Computed values

According to r2SCAN, Cu incorporated on the Ag sublattice in Ag1 In1 Se2 (space group R-3m, No. 166) (1 in 7) has a density of states within about 0.4 eV of the Fermi energy of 0.307 states/eV per atom.

At the PET-OMat-S (machine-learned potential) level, La2Ni3Si2 (space group C2/m) shows a volume of 18.0 Å3/atom. When La2Ni3Si2 (P21/c) is measured, the volume is 18.65 Å³/atom (293 K, diffraction).

At the BEEF-vdW level, Ni incorporated on the Pt sublattice in Pd3 Pt1 Sr2 (space group R-3m, No. 166) (1 in 4) shows a density of states within about 0.4 eV of the Fermi energy of 0.479 states/eV per atom.

At the PBEsol level, the neutral Sb vacancy (site 3 of 7) in Ga4 In3 Sb7 (space group P1, No. 1) (28-atom cell, from the pure elements) shows an E$_f$ of 2.11 eV.